Calculated properties

As4GaNa [Pnma, no. 62] / r2SCAN+rVV10 / bulk modulus: 38 GPa
dilithium peroxide [C2/m, no. 12] / r2SCAN / formation energy: -1.13 eV/atom; vs lab value: Li2O2 (hexagonal, P63/mmc): formation enthalpy = -633.9 kJ/mol, or -1.642 eV/atom (298 K)
normal spinel magnesium gallium oxide / r2SCAN / electronic permittivity by r2SCAN: 3.43
Pa2Te3Th [Cmcm, no. 63], (112) surface plane / r2SCAN+rVV10 (remark: perhaps lowered by a distortion) / surface energy: 0.85 J/m2
Nb8O7Re2 [P4/mmm, no. 123] / r2SCAN / theoretical band gap: 0.00 eV
Hf3Te4 [P63/m] / r2SCAN+rVV10 / formation energy: -0.87 eV/atom
bismuth orthoniobate [C2/c, no. 15], gap: HSE06, wavelength: 450, thickness: 500 / r2SCAN with independent particles and HSE06's gap, at long wavelengths / long-wave refractive index by independent particles: 2.41 / long-wave birefringence by independent particles: 0.152
ZrF4·3H2O [P-1] / HSE06 / theoretical least direct gap: 7.71 eV
Sr2PdO3 [Immm] / r2SCAN+rVV10 / volume: 14.9 Å³/atom; vs lab value: volume = 15.10 Å³/atom (diffraction)
As6Ru7Th4 [Im-3m, no. 229], gap: HSE06, wavelength: 365, period: 100, width: 30, height: 150 / Meep, on PBEsol / wire-grid extinction ratio at 365 nm: 38.4 dB / wire-grid transmittance at 365 nm: 63 %
Br4Cl6Cs4Mg3 [I4/mmm, no. 139] / r2SCAN / net magnetic moment: 0.00 μB/atom
MgBeTe2 [Pna21], temperature: 300 / Boltzmann equation in PET-MAD, on a structure that the potential relaxed and DFT didn't / mean lattice thermal conductivity at 300 K by the Boltzmann equation in a learned potential: 14.31 W/(m K) / lattice thermal conductivity in its best direction at 300 K by the Boltzmann equation in a learned potential: 14.94 W/(m K) / lattice thermal conductivity in its worst direction at 300 K by the Boltzmann equation in a learned potential: 13.94 W/(m K) / ratio of the best direction's lattice thermal conductivity to the worst's at 300 K by the Boltzmann equation in a learned potential: 1.07 / mean lattice thermal conductivity with one isotope of each element at 300 K by the Boltzmann equation in a learned potential: 16.50 W/(m K) / mean width of the phonons, as a share of their frequency, at 300 K by the Boltzmann equation in a learned potential: 0.58 %